First-principles data

formula  space group  case  experiment  method  remark  result
SrGeN2  P21/c  (001) surface, 5.2 Å film  -  HSE06  -  theoretical band gap 2.31 eV
LuFrSe2  R-3m  (11-20) surface, slab thickness = 10.3 Å  -  PBEsol  -  theoretical smallest direct gap 1.625 eV
Ir12CoRu2  I4/m  -  -  BEEF-vdW  doubtful: it includes the strain energy of another functional's geometry  energy of mixing from Ir4Co and Ir4Ru in the I4/m structure 4.949 meV/atom
Ni3AgCu2O6  C2/m  -  -  LDA  doubtful: it includes the strain energy of another functional's geometry  energy of formation -0.96 eV per atom
Sc2Ni3Si  P63/mmc  (10-10) surface, 8.6 Å film  -  HSE06  -  work function 3.64 eV
Nb3Ta5C2N2  P3m1  -  -  LDA  -  density of states within about 0.4 eV of the Fermi level 0.381 states/eV per atom
zinc metagermanate (ZnGeO3)  Pnma  -  -  HSE12s  -  theoretical band gap 4.51 eV
ZnCuRh2Sc4  R-3m  neutral Sc monovacancy (8-fold site), relative to the pure elements, supercell of 32 atoms  -  PBEsol  -  defect formation energy 2.24 eV
cuprous mercuric iodide (Cu2HgI4)  P-42m  substitutional Al impurity at the Hg site, 1 out of 4  Cu2HgI4 (I-42m): band gap = 1.96 eV (film, optical measurement)  HSE06  -  theoretical widest gap near the Fermi level 1.345 eV; theoretical gap between filled and empty levels 0.000 eV
Zn2AgLa  Fm-3m  (110) surface, slab thickness = 7.2 Å  -  r²SCAN+SOC  -  work function 3.30 eV
ZrSn3S4Se4  C2/m  -  -  MS0  doubtful: it includes the strain energy of another functional's geometry  energy of formation -0.61 eV per atom
LaTl2P2S7  C2/m  -  -  HSE06  -  theoretical widest gap near the Fermi level 3.138 eV; theoretical gap between filled and empty levels 3.138 eV
AlAu2  Pnma  (100) surface, slab thickness = 13.6 Å  -  SOGGA  -  work function 4.64 eV
Zr2VSe6  R-3  -  -  r²SCAN+rVV10  doubtful: it includes the strain energy of another functional's geometry  energy of formation -1.27 eV per atom
Cd2SeTe  P4/nmm  (100) surface, slab thickness = 6.2 Å  -  HSE06  doubtful: it includes the strain energy of another functional's geometry  surface energy 0.48 J/m²
MgZn3Si2O8  Imm2  neutral Si-on-Zn antisite (4-fold site), 28-atom cell, from the pure elements  -  r2SCAN  -  defect formation energy 2.96 eV
NbAg3S4  P-43m  substitutional Cd impurity at the Ag site, 1 out of 12  -  r²SCAN+D3(BJ)-ATM  -  substitution energy 0.39 eV
Zn3Ni2Rh  P4/mmm  substitutional Au impurity at the Ni site, 1 out of 8  -  PBEsol  -  substitution energy 0.23 eV
yttrium tetraboride (YB4)  P4/mbm  -  -  HSE06  -  density of states within about 0.4 eV of the Fermi level 0.096 states/eV per atom
VMo3Se5Te3  Pm  -  -  rev-vdW-DF2  -  energy of formation -0.51 eV per atom
Sn3AsTe2  I4/mmm  -  -  MACE-MPA-0 (machine-learned potential)  -  energy of formation -0.19 eV per atom
Ru6NiAl7  R-3  Sn substituting for Al (next to 2 Ni and 6 Ru), 1 in 14  -  PET-MAD-S 1.6 (machine-learned potential)  -  substitution energy 1.52 eV
ZnTa4C2P  P-6m2  substitutional Ga impurity at the Zn site, 1 out of 4  -  WC  -  density of states within about 0.4 eV of the Fermi level 0.326 states/eV per atom
Rh8Sn  I4/mmm  -  -  optPBE-vdW  -  theoretical band gap 0.00 eV